HgBr2 (P42/nmc), -3% biaxial strain in the (001) plane, other dimensions held; LDA; calculated lowest direct band-gap energy E_dir: 1.001 eV [experimental value: unstrained HgBr2 (Cmc21): band gap 3.5 eV]
2H-germanium; GFN1-xTB (tight binding); minimum optical phonon frequency ω_min at the Γ point (imaginary modes negative): 48.79 1/cm
AgCrS2 (R-3m), on the lattice of AuCrS2; GGA-PBEsol; hole conductivity effective mass (directional harmonic mean): 2.297 mₑ; largest on-site spin moment: 2.774 Bohr magnetons [experimental value: unstrained AgCrS2 (R3m): ordered moment 2.66 μB (for Cr, 1.5 K, neutron powder diffraction)]
CuMgF3 (P2/m); PET-MAD-S 1.6 (machine-learned potential); heat of formation: -2.71 eV/atom
rubidium fluoride (Fm-3m), lattice parameters set to CsF values; LDA (remark: without LO-TO splitting); highest Γ-point phonon frequency: 90 1/cm [experimental value: unstrained RbF (NaCl structure, Fm-3m): zone-centre TO phonon 4.862 THz (reststrahlen frequency)]
ordered In0.75Ga0.25P (Cm), +0.5% (100) biaxial strain; GGA-PBE; longest In bond length in the first coordination shell: 2.610 Å; lattice strain Δd/d0 of the (100) planes: -0.235 %
Ni2SmSiC (Cmcm); GGA-PBE; atomic volume: 13.8 Å3/atom
ordered Hf0.5Zr0.5O2 (Pc), -0.75% (100) biaxial strain; GGA-PBE; calculated band gap: 3.79 eV
LuScO3 (P3m1); GGA-PBEsol; bulk modulus B0: 171 GPa
WMoN2 (P63/mmc), +2% uniaxial strain along [1-100]; SCAN; mean density of states in a window of roughly ±0.2 eV centred on EF: 0.330 states/eV per atom
ScSbSe2Te (R3m), +0.75% axial strain in the [1-100] direction; r2SCAN+rVV10; calculated lowest direct band-gap energy E_dir: 0.863 eV
GeHf2O6 (C222); GW (G0W0 from PBEsol); calculated band gap: 6.45 eV